Fe2NiB3 [R32] (at the lattice parameters of Fe2RuB3) was studied in PET-OMat-S (machine-learned potential), where its Voigt–Reuss–Hill shear modulus equals 55.17 GPa, its Hill-averaged Young's modulus equals 149.8 GPa, its stiffness matrix element C11 equals 233.2 GPa, its stiffness matrix element C12 equals 115.0 GPa, its stiffness matrix element C13 equals 187.4 GPa and its stiffness matrix element C33 equals 224.1 GPa. SnGeSi8 [Imm2] was studied in GFN1-xTB (tight binding) (remark: without LO-TO splitting), where its top zone-centre optical mode equals 464 cm-1. MnGeSe4 [P2/m] (no spin) was studied in r²SCAN+rVV10 (remark: doubtful: it includes the strain energy of another functional's geometry), where its total energy relative to the ferromagnetically initialized calculation equals 1694 meV per Mn atom. Within WC, LaMnIn5 [P4/mmm] (+1% biaxial strain in the (100) plane) is found to have an electronic density of states near the Fermi level (within about 0.2 eV) of 0.630 states/eV per atom, a near-EF spin polarization of -28.08 % and a largest local magnetic moment (spin contribution) of 3.017 μB. Mg2SnSe4 [I-42m] was studied in BLYP+D3(BJ), where its lowest Γ-point phonon frequency excluding acoustic modes (imaginary reported as negative) equals 80.60 cm-1. Within r2SCAN, CrPt2Cd [P4/mmm] is found to have a mass density of 14.68 g/cm³, an avg. NN distance rNN of 2.722 Å, a unit cell dimension a of 2.847 Å, a length of lattice vector c of 7.737 Å and an average nearest-neighbor distance at the 12-coordinate Cd site of 2.889 Å. Within MN15, orthorhombic MgSiN2 [Pna2_1] (under 4 GPa pressure) is found to have a threshold energy for strong absorption (10 per micrometer) of 8.484 eV, a reflectance R at λ = 589 nm of 9.049 %, a 589 nm refractive index of 1.861, an imaginary part of the refractive index at 589 nm of 0.000, a 193 nm refractive index of 2.090 and an imaginary part of the refractive index at 193 nm of 0.000. ZrNiAuSi2 [I-4m2] (at the lattice parameters of ZrNiCuSi2) was studied in PBEsol, where its bulk elastic modulus equals 260 GPa. kesterite Ag2ZnSiS4 was studied in PBEsol, where its bulk elastic modulus equals 74 GPa. Within PBEsol, PbHgSeTe [P2/m] is found to have a mean atomic volume of 27.9 Å^3/atom. Ba2MnP2O8 [C2/m] was studied in GAM, where its largest local magnetic moment (spin contribution) equals 4.540 μB. Li2HgSiS2Se2 [Fmm2] was studied in HSE06, where its computed energy band gap equals 2.28 eV. Within r2SCAN, UAs [P6_3/mmc] is found to have a formation energy per atom of -0.86 eV atom⁻¹. When UAs (Fm-3m) is measured, the formation enthalpy is -234.3 kJ/mol (298.15 K, National Bureau of Standards selected thermochemical value). Ir7Pd2 [P-62m] was studied in PBEsol, where its electronic density of states near the Fermi level (within about 0.2 eV) equals 1.302 states/eV per atom, its Voigt–Reuss–Hill shear modulus equals 86.58 GPa, its Hill-averaged Young's modulus equals 238.8 GPa, its stiffness matrix element C11 equals 455.8 GPa, its stiffness matrix element C12 equals 338.2 GPa and its stiffness matrix element C13 equals 189.3 GPa. In2Ga2P3As [Pm] ((001) plane strained biaxially by +0.75%) was studied in PBEsol (remark: doubtful: the gap is so narrow that the bands may be inverted), where its effective mass of electrons equals 0.05 m0. Cd6S5Se [R3m] (under 2 GPa pressure) was studied in PBEsol, where its mean atomic volume equals 24.6 Å^3/atom. La3Cu2Sn4 [C2/m] ((100) plane strained biaxially by +2%, remaining dimensions unchanged) was studied in r2SCAN, where its electronic density of states near the Fermi level (within about 0.2 eV) equals 0.429 states/eV per atom, its energy difference ΔE with respect to the unstrained lattice equals 11.80 meV atom⁻¹ and its half-trace of the in-plane stress tensor (compression negative) equals 3.338 GPa. Within BEEF-vdW, Ti2CuAl2 [R3m] (uniaxial strain ε = -1% along [0001]) is found to have an electronic density of states near the Fermi level (within about 0.2 eV) of 0.786 states/eV per atom. Within r2SCAN, AgCd2GaS4 [Pmn21] is found to have a d_max from S to its first coordination shell of 2.577 Å. PbBiSe2F [P4/nmm] was studied in AM05, where its computed minimum direct band gap equals 0.900 eV. C6H8N2 [P2_1/c] (under 4.5 GPa pressure) was studied in r²SCAN+D3(BJ), where its d_max from N to its first coordination shell equals 1.335 Å and its ΔV/V equals -17.35 %. Within optPBE-vdW, FeRh2Pt3 [Cm] (at the lattice parameters of FeCo2Pt3) is found to have an electronic density of states near the Fermi level (within about 0.2 eV) of 1.352 states/eV per atom, a near-EF spin polarization of 1.84 % and a largest local magnetic moment (spin contribution) of 2.509 μB. rocksalt CdS [Fm-3m] ((110) plane strained biaxially by -4.5%) was studied in r2SCAN, where its mean atomic volume equals 19.4 Å^3/atom. Experimentally, unstrained CdS (F-43m) has a volume of 24.81 Å³/atom (diffraction). Within r2SCAN, Ba2SH2 [I4/mmm] is found to have an effective mass of electrons of 0.54 m0.